DFT results

r²SCAN run on Ba5La3Se8 in R-3m finished: bulk modulus B = 50 GPa
HSE run on Sb2Se2S in #166 finished: calculated bandgap energy = 0.3 eV; vs experiment: Sb2Se2S (alloy, Pnma): band gap = 1.25 eV (nanostructure, optical absorption)